ordered CdSnAs0.5P1.5 [Fmm2] by GGA-PBEsol => V/N 25.6 Å3/atom
ordered Hg0.25Zn0.75S0.25Te0.75 [P3m1] by SevenNet-0 (machine-learned potential) => V/N 28.8 Å3/atom
Cu2 S2 Sn1 Te1 [Cc] by r²SCAN => V/N 22.5 Å3/atom
Au4 Co1 Cu3 In4 [P2/m] by PET-OMat-S (machine-learned potential) => V/N 19.4 Å3/atom
Ti2Fe [I4/mmm] by GGA-PBEsol => V/N 13.7 Å3/atom
Br1 H4 Sb1 [P4/nmm] by vdW-DF3-opt2 => V/N 14.7 Å3/atom
NaCl-type cerium monoxide by r²SCAN => V/N 15.3 Å3/atom
ordered Li3As0.5P0.5 [Amm2] by GGA-PBEsol => V/N 15.0 Å3/atom
ordered Mg0.75Cd1.25Si [P-43m] by GGA-PBEsol => V/N 21.1 Å3/atom
AuCu2GaTe4 [Amm2] by MACE-MPA-0 (machine-learned potential) => V/N 28.5 Å3/atom
Cs2CdGeS2O2 [C2] by MACE-MPA-0 (machine-learned potential) => V/N 27.0 Å3/atom
Nb4Mo [I4/m] by r²SCAN => V/N 17.5 Å3/atom
As1 B5 P2 Sb2 [C2] by PET-MAD-S 1.6 (machine-learned potential) => V/N 14.3 Å3/atom
Fe4 Ge2 Hf1 [P4_2/mnm] by GGA-PBEsol => V/N 12.8 Å3/atom
Cs1 K1 Mg1 S4 Sn1 [I222] by r²SCAN+rVV10 => V/N 27.2 Å3/atom
Nb1 Ni1 Sn1 [F-43m] by r²SCAN => V/N 17.8 Å3/atom
Cs1 O4 Rb3 Rh1 [Cm] by GGA-PBEsol => V/N 21.7 Å3/atom
Ca1 O3 Sn2 [Pnma] by DFT-LDA => V/N 17.3 Å3/atom
Cs1 La1 S2 [R-3m] by HSE => V/N 32.7 Å3/atom
Co1 Ni2 Si3 [P2_1/m] by GGA-PBEsol => V/N 11.2 Å3/atom
Cu6 Pt1 [I4/mmm] by MEAM (force field) (remark: doubtful: it relaxed to a cell whose proportions differ from the given one's by over 8%) => V/N 12.4 Å3/atom
Cu1 In2 Ni2 [P-3m1] by GGA-PBEsol => V/N 15.5 Å3/atom
lutetium orthovanadate (LuVO4) [P2/c] by MACE-MPA-0 (machine-learned potential) => V/N 11.3 Å3/atom; vs measured: LuVO4 (I41/amd): volume = 12.80 Å³/atom (298 K, diffraction)
ordered AgAl0.5Ga0.5S0.5Te1.5 [P1] by OFR2 => V/N 27.4 Å3/atom